CuIrNiAl in Pmmm
functional: r²SCAN
average volume per atom: 12.3 Å³/atom

orthorhombic Co-Ag compound Co7Ag in No. 42
functional: EAM (force field)
average volume per atom: 12.0 Å³/atom

cubic Ti-Ir-Co compound TiIrCo4 in No. 216, +1.2% uniaxial strain parallel to [001]
functional: GGA-PBEsol
average volume per atom: 11.8 Å³/atom

EuAgAl3 in I4mm
functional: PET-OMat-S (machine-learned potential)
average volume per atom: 21.2 Å³/atom

tetragonal V-Co-Ni compound V4CoNi4 in No. 139
functional: GGA-PBEsol
average volume per atom: 11.3 Å³/atom

triclinic C14H16Ag2N6O8 in No. 2
functional: rVV10
average volume per atom: 10.0 Å³/atom
expt.: volume 10.18 Å³/atom (153 K, diffraction)

rhombohedral In6WO12 (indium tungsten oxide) in No. 148
functional: TPSS
average volume per atom: 12.6 Å³/atom
expt.: volume 12.19 Å³/atom (diffraction)

tetragonal Ta-Nb compound Ta2Nb5 in No. 139, (001) plane strained biaxially by -2%
functional: PET-MAD-S 1.6 (machine-learned potential)
average volume per atom: 18.0 Å³/atom

cubic Ni7Si (nickel silicide) in No. 225, -1.2% uniaxial strain parallel to [111]
functional: GGA-PBEsol
average volume per atom: 10.3 Å³/atom

rhombohedral Mg4Pb3S6Se in No. 160
functional: DFT-LDA
average volume per atom: 27.1 Å³/atom

Li2Ta2SeTe3 in P3m1, at 4 GPa
functional: r²SCAN
average volume per atom: 20.3 Å³/atom

trigonal RbCaSbBr6 in No. 149
functional: r²SCAN
average volume per atom: 39.4 Å³/atom

orthorhombic Mn-Ni-Pt-Pd compound Mn2Ni4PtPd in No. 47, (001) plane strained biaxially by +1.5%
functional: r²SCAN
average volume per atom: 12.7 Å³/atom

TaN in P-62m
functional: r²SCAN
average volume per atom: 11.4 Å³/atom
expt.: volume 11.34 Å³/atom (diffraction)

ZrW2NbC4 in C2/m, +2.4% biaxial strain in the (001) plane
functional: r²SCAN
average volume per atom: 11.6 Å³/atom

hexagonal PtNi6Ge (platinum nickel germanide) in No. 187, ferromagnetic order
functional: r²SCAN
remark: doubtful
average volume per atom: 11.5 Å³/atom

PbH3Br in Cmc21, at 2.5 GPa
functional: HSE06+D3
average volume per atom: 16.9 Å³/atom

Mn2FeRh2CoAl2 in P-4m2
functional: GGA-PBEsol
average volume per atom: 12.2 Å³/atom

monoclinic Li2MgSnS4 (lithium magnesium tin sulfide) in No. 7
functional: r2SCAN+rVV10
average volume per atom: 22.0 Å³/atom

triclinic C32H30O8S2 in No. 2, under 0.5 GPa
functional: HSE06+D3(BJ)
remark: doubtful: the cell isn't fully relaxed
average volume per atom: 9.3 Å³/atom
expt.: C32H30O8S2 (P-1) at ambient pressure: volume 9.78 Å³/atom (100 K, diffraction)

CaIrO3-type Al2O3 in No. 63, under 6 GPa
functional: GGA-PBEsol
average volume per atom: 8.0 Å³/atom
expt.: Al2O3 (R-3c) at ambient pressure: volume 8.53 Å³/atom (diffraction)

orthorhombic CdHgZn2S4 (cadmium mercury zinc sulfide) in No. 42
functional: Stillinger-Weber (force field)
average volume per atom: 22.2 Å³/atom

IrYF6 in R-3
functional: SevenNet-0 (machine-learned potential)
average volume per atom: 16.0 Å³/atom

orthorhombic V3PbC (vanadium lead carbide) in No. 63
functional: PET-OMat-S (machine-learned potential)
average volume per atom: 14.5 Å³/atom

hcp Pt
functional: GFN1-xTB (tight binding)
remark: doubtful: it relaxed to a cell whose proportions differ from the given one's by over 8%
average volume per atom: 17.7 Å³/atom
expt.: Pt (Fm-3m): volume 15.08 Å³/atom (diffraction)

tetragonal Y-Ag-Cd compound Y2AgCd in No. 123, (001) plane strained biaxially by +2.4%
functional: BLYP
average volume per atom: 26.4 Å³/atom

trigonal Ti2Re2S3Te5 in No. 156
functional: r2SCAN+rVV10
average volume per atom: 23.4 Å³/atom

trigonal Ta3Nb2WC6 (tantalum niobium tungsten carbide) in No. 156
functional: PET-OMat-S (machine-learned potential)
average volume per atom: 11.2 Å³/atom

tetragonal La2Li3AlGe4 (lanthanum lithium aluminum germanide) in No. 115
functional: PET-OMat-S (machine-learned potential)
average volume per atom: 19.6 Å³/atom

stillwellite-type SrBPO5 in P3221
functional: r²SCAN
average volume per atom: 11.6 Å³/atom
expt.: volume 11.54 Å³/atom (diffraction)

tetragonal NaLiSn4Cl10 (sodium lithium tin chloride) in No. 97
functional: PET-MAD-S 1.6 (machine-learned potential)
average volume per atom: 26.3 Å³/atom

trigonal Pb6SSe3Te2 in No. 156
functional: PET-OMAD-S (machine-learned potential)
average volume per atom: 29.5 Å³/atom